MoTc2C2 (P-6m2) by HSE06 hybrid DFT => theoretical band gap Eg 0.00 eV
CaGe₂S₂ (P-3m1) by DFT (PBEsol) => theoretical band gap Eg 0.00 eV
Cs₃YBiSb (Pccm) by HSE06 hybrid DFT => theoretical band gap Eg 1.03 eV
Ga4SiAs4 (P31m) by r2SCAN meta-GGA => theoretical band gap Eg 0.61 eV
Zr₂Nb₇Pb (R-3m) by r2SCAN meta-GGA => theoretical band gap Eg 0.00 eV
CsGaSe2-mC64 (C2/c) by HSE06 hybrid DFT => theoretical band gap Eg 2.98 eV
KNaGa2Bi2Sb6 (Pmn21) by HSE06 hybrid DFT => theoretical band gap Eg 0.63 eV
CuBe₂AlTe₄ (I-42m) by r2SCAN+rVV10 => theoretical band gap Eg 1.83 eV
CrZrV₂O₆ (R3) by HSE06 hybrid DFT => theoretical band gap Eg 1.15 eV
GaAl3N4 (Pmn21) by r2SCAN meta-GGA => theoretical band gap Eg 4.18 eV; vs measured: Al0.75Ga0.25N (alloy, wurtzite, P63mc): band gap 5.25 eV (film, 300 K, deep-UV photoluminescence)
Tl2ZnSiTe4 (I-42m) by HSE06 hybrid DFT => theoretical band gap Eg 0.98 eV
bismuth pyrotitanate (Bi₂Ti₂O₇) (Ima2) by r2SCANh => theoretical band gap Eg 3.71 eV; vs measured: Bi2Ti2O7 (Fd-3m): band gap 2.9 eV (powder)